First-principles data

formula	symmetry	case	functional	remark	result	experiment
SbSBr	Pnma	P replacing S, 1 in every 8 substituted	PBE+D3(BJ)	doubtful: the moment doesn't fit the electron count, so bands are partly filled on this k-mesh	calculated width of the largest electronic gap close to E_F 1.242 eV; calculated gap between the highest occupied and lowest unoccupied levels 0.000 eV	undoped SbSBr (Pnma): band gap = 2.22 eV
Sr3CrN3	P63/m	(0001) surface, 13.1 Å film	PBE	doubtful	average nearest-neighbor distance ⟨d_NN⟩ 2.120 Å; z_max − z_min of the slab's atomic positions 10.46 Å; shortest interatomic distance 1.725 Å	-
Sn₂Cu₃Ag₃	Pm	In replacing Sn (site 2 of 2), doped with 25% indium	PBEsol	doubtful	electronic density of states near the Fermi level (within about 0.4 eV) 0.236 states/eV per atom	-
Ga4Se3S	Cm	sheet, 4 layers	HSE06@PBE	doubtful	IP 5.5 eV	-
(112̄0) Ga₃AsSb₂ surface	P3m1	thickness t = 4.2 Å	PBEsol	-	surface energy 0.5 J/m²	-
SnMg₂SiO₆	R3	Al replacing Si, 1 in every 4 substituted	HSE06	-	calculated width of the largest electronic gap close to E_F 5.129 eV; calculated gap between the highest occupied and lowest unoccupied levels 0.000 eV; total magnetic moment per cell 1 μB; max. atomic spin moment m_s 0.071 μB	-
(110) L10 PdNi surface	-	thickness t = 9.6 Å	PBE	-	surface energy 1.7 J/m²	-
VWMo₂S₈	Pmm2	-	r²SCAN+D3(BJ)	-	E_f -1.0 eV per atom	-